{"compound": "C4H10N2S4", "space_group": "P21/c", "method": "PET-OMAD-S+D3(BJ) (machine-learned potential)", "volume [Å³/atom]": 11.3}
{"compound": "PuRh2Si2", "space_group": "I4/mmm", "system": "+2% biaxial strain in the (100) plane", "method": "MACE-MPA-0 (machine-learned potential)", "remark": "not the ground state", "volume [Å³/atom]": 17.2}
{"compound": "NiGe2", "space_group": "C2/m", "system": "+3% uniaxial strain along [100]", "method": "DFT-r2SCAN", "volume [Å³/atom]": 15.2}
{"compound": "C17H10N5O8S4", "space_group": "P-1", "method": "rVV10", "volume [Å³/atom]": 11.6, "experimental value": "volume 11.90 Å³/atom (200 K, diffraction)"}